{"formula": "ordered Co2Si0.5Ge0.5", "sg": "Pmc21, #26", "xc": "PET-OMat-S (machine-learned potential)", "volume [Å³ per atom]": 11.1}
{"formula": "BaSrPCl", "sg": "R3m, #160", "xc": "DFT-PBEsol", "mean electron mass [electron masses]": 0.46}
{"formula": "W2CoPt", "sg": "Pmmm, #47", "xc": "DFT-PBEsol", "energy of formation [eV per atom]": -0.09}
{"formula": "TaMn2Ga", "sg": "P4/mmm", "xc": "WC", "energy of formation [eV per atom]": -0.20}
{"formula": "TaN", "sg": "P63mc, #186", "xc": "r²SCAN+rVV10", "density of states within about 0.2 eV of the Fermi level [states/eV per atom]": 0.182}
{"formula": "NaAuSe", "sg": "Cmcm, #63", "xc": "BEEF-vdW", "lowest optical phonon at the zone centre (negative if imaginary) [cm⁻¹]": 13.75}
{"formula": "Ta5Mn4Co", "sg": "P4/mmm", "case": "at 16 GPa", "xc": "DFT-r2SCAN", "reflectance at 589 nm [%]": 55.93, "refractive index at 589 nm": 5.000, "extinction coefficient at 589 nm": 3.063, "refractive index at 193 nm": 1.544, "extinction coefficient at 193 nm": 3.205}
{"formula": "ordered Ti0.75Hf0.25C", "sg": "Cmmm, #65", "xc": "DFT-PBEsol", "calculated band gap [eV]": 0.00}
{"formula": "Al3GaS4F4", "sg": "P3m1", "xc": "r²SCAN+D3(BJ)", "elastic constant C13 [GPa]": 16.53, "elastic constant C33 [GPa]": 34.16, "elastic constant C44 [GPa]": 11.49, "Poisson's ratio (Hill average)": 0.263}
{"formula": "tetragonal SrHfO3", "xc": "DFT-HSE06", "calculated band gap [eV]": 5.65, "expt.": "SrHfO3 (cubic perovskite, Pm-3m): band gap 6.1 eV"}
{"formula": "Mg4HgPbSe4Te2", "sg": "Cm, #8", "case": "-1.5% isotropic strain within the (010) plane", "xc": "DFT-r2SCAN", "calculated band gap [eV]": 1.41}
{"formula": "RhCo6Pt", "sg": "P-6m2, #187", "xc": "DFT-PBEsol", "elastic constant C13 [GPa]": 147.6, "elastic constant C33 [GPa]": 460.1, "elastic constant C44 [GPa]": 105.6, "largest spin moment on one atom [μB]": 1.753, "Poisson's ratio (Hill average)": 0.309, "longitudinal speed of sound in a polycrystal [km/s]": 5.745}
{"formula": "Zn3HgSe2Te2", "sg": "Amm2, #38", "case": "lattice parameters set to Cd3HgSe2Te2 values", "xc": "sX-LDA", "calculated band gap [eV]": 0.56}
{"formula": "1T-TaS2", "sg": "P-3m1", "xc": "r²SCAN+D3(BJ)", "volume [Å³ per atom]": 19.3, "expt.": "TaS2 (Fmm2): volume 35.06 Å³/atom (diffraction)"}
{"formula": "Hf2Cr", "sg": "C2/m, #12", "xc": "DFT-r2SCAN", "energy of formation [eV per atom]": 0.20}
{"formula": "PbNiC2O6", "sg": "R-3m, #166", "case": "under 7.5 GPa pressure", "xc": "PBEsol+U", "net moment [μB per atom]": 0.20}